When B3AlN3As (space group Amm2, No. 38) (at p = 1.5 GPa) is calculated with OFR2, the volume per atom is 9.0 Å³ per atom.
When Y4Au3Li (space group P4/mmm) is calculated with vdW-DF3-opt1, the volume per atom is 23.0 Å³ per atom.
When Ba2ZnF6 (space group P-3m1) (-0.75% uniaxial strain along [0001]) is calculated with SevenNet-0 (machine-learned potential), the volume per atom is 15.3 Å³ per atom.
We ran PET-OMat-S (machine-learned potential) on Pb3MgSnS5 (space group R3m, No. 160) and found that its volume per atom is 24.7 Å³ per atom.
We ran HISS on Al3N2As (space group I-4m2) and found that its volume per atom is 13.4 Å³ per atom.
We ran GGA-PBEsol on MgZn2O3 (space group I-4m2, No. 119) ((001) biaxial strain, ε = -1%) and found that its volume per atom is 11.8 Å³ per atom.
When Cd4SSe3 (space group R3m, No. 160) ((0001) biaxial strain, ε = -1%) is calculated with Stillinger-Weber (force field), the volume per atom is 26.6 Å³ per atom.
We ran SevenNet-l3i5+D3(BJ) (machine-learned potential) on half-Heusler ScPdSb and found that its volume per atom is 20.8 Å³ per atom.
When CaZn2WO6 (space group R3, No. 146) is calculated with GGA-PBEsol, the volume per atom is 11.8 Å³ per atom.
We ran r²SCAN on Pb3SnSe3Te (space group R3m, No. 160) ((0001) biaxial strain, ε = -2%) and found that its volume per atom is 29.8 Å³ per atom.
When V3PtN (space group Pm-3m, No. 221) is calculated with rVV10, the volume per atom is 12.5 Å³ per atom.
We ran SevenNet-l3i5 (machine-learned potential) on InAl3P3As (space group Pmm2, No. 25) ((001) biaxial strain, ε = +0.75%) and found that its volume per atom is 23.0 Å³ per atom.
When Ti2Al (space group P-62m, No. 189) is calculated with HSE, the volume per atom is 16.6 Å³ per atom.
We ran r²SCAN on Sr2Zn3Ge (space group Pmm2) and found that its volume per atom is 25.0 Å³ per atom.
We ran optB86b-vdW on Ta3WCo2 (space group Fmm2) (+1.5% biaxial strain in the (001) plane) and found that its volume per atom is 15.1 Å³ per atom.
We ran PET-OMat-S (machine-learned potential) on Au5SiP (space group P4/mmm, No. 123) and found that its volume per atom is 18.1 Å³ per atom.
When Nb3C2 (space group R-3c, No. 167) is calculated with PET-OMAD-S (machine-learned potential), the volume per atom is 12.7 Å³ per atom.
Experiment gives unstrained CuSbS2 (Pnma) a volume of 20.69 Å³/atom (diffraction). When chalcostibite copper antimony disulfide (+3% uniaxial strain parallel to [100]) is calculated with r2SCAN+rVV10, the volume per atom is 20.9 Å³ per atom.
When HfTa2Al4 (space group I4/mmm, No. 139) is calculated with SevenNet-0 (machine-learned potential), the volume per atom is 17.8 Å³ per atom.
When Ti6PtGa (space group Pm-3) is calculated with rSCAN, the volume per atom is 16.0 Å³ per atom.
We ran LDA on MnAgZnIn (space group P4mm) (remark: doubtful: it relaxed to a cell whose proportions differ from the given one's by over 8%) and found that its volume per atom is 15.0 Å³ per atom.
When Hf6Mo2WPd3 (space group Cmmm, No. 65) is calculated with SevenNet-l3i5 (machine-learned potential), the volume per atom is 18.3 Å³ per atom.
We ran GGA-PBEsol on NbRuPdCu (space group Pmmm) and found that its volume per atom is 14.0 Å³ per atom.
We ran SevenNet-0 (machine-learned potential) on Mg2HfO4 (space group C2/m, No. 12) and found that its volume per atom is 13.1 Å³ per atom.
We ran B3PW91 on AgCuHgGeS4 (space group I-4, No. 82) and found that its volume per atom is 21.8 Å³ per atom.
We ran LDA on Cu4Hg2SiGeS8 (space group Pm, No. 6) and found that its volume per atom is 18.6 Å³ per atom.
We ran HSE on SrCa2LaNi (space group P4/mmm, No. 123) ((100) biaxial strain, ε = -0.75%) and found that its volume per atom is 36.6 Å³ per atom.
We ran r²SCAN on Nb5Mo (space group Cmmm, No. 65) (-1.2% uniaxial strain parallel to [010]) and found that its volume per atom is 17.6 Å³ per atom.
We ran GGA-PBEsol on InAl2P2Sb (space group P3m1) and found that its volume per atom is 24.5 Å³ per atom.
We ran GGA-PBEsol on BaPdSi3 (space group I4mm, No. 107) and found that its volume per atom is 19.3 Å³ per atom.
When Ca3PbTe2Br4 (space group Pm) is calculated with r2SCAN+rVV10, the volume per atom is 33.1 Å³ per atom.
When Nb5WSn2 (space group P-4m2, No. 115) is calculated with GGA-PBEsol, the volume per atom is 17.8 Å³ per atom.